First-principles data

[DFT (LDA)] ScBN2 (#187) (remark: doubtful: it relaxed to a cell whose proportions differ from the given one's by over 8%): mean atomic volume = 12.7 Å^3/atom
[r²SCAN+D3(BJ)-ATM] SrCaHf2O6 (#65): E_form = -3.65 eV per atom
[DFT (LDA)] NiSi2 (#225): mean atomic volume = 12.8 Å^3/atom; vs lab value: volume 13.17 Å³/atom (diffraction)
[PET-OMAD-S (machine-learned potential)] Pb2CGe (#160): E_form = 1.03 eV per atom
[DFT-PBE] Y2HfTiO7 (#8): mean atomic volume = 12.9 Å^3/atom
[DFT-PBE] TiSi (#65), -1% uniaxial strain along [010]: distance from silicon to the furthest atom in its first coordination sphere = 2.829 angstrom, average transverse strain = 0.286 %
[DFT-PBEsol] alpha-Cr2O3 (remark: doubtful): harmonic average of the effective mass of holes over crystal directions = 2.485 m₀
[DFT-PBE] AgSn2 (#225): bulk modulus = 55 GPa
[DFT-PBE] Ge5SiN8 (R-3m): harmonic average of the effective mass of holes over crystal directions = 0.763 m₀
[GW (G0W0@PBE)] WS2 (#194), +2.4% biaxial strain in the (0001) plane: computed bandgap energy = 1.24 eV; vs lab value: unstrained WS2 (P63/mmc): band gap 1.4 eV (bulk, indirect)
[DFT-PBE] LaIrNiAs2 (#154): magnetic moment per atom = 0.00 μ_B/atom
[SevenNet-l3i5 (machine-learned potential)] HfSiO4 (I-4m2), -1.5% biaxial strain in the (001) plane: mean atomic volume = 11.4 Å^3/atom; vs lab value: unstrained HfSiO4 (I41/amd): volume 10.73 Å³/atom (diffraction)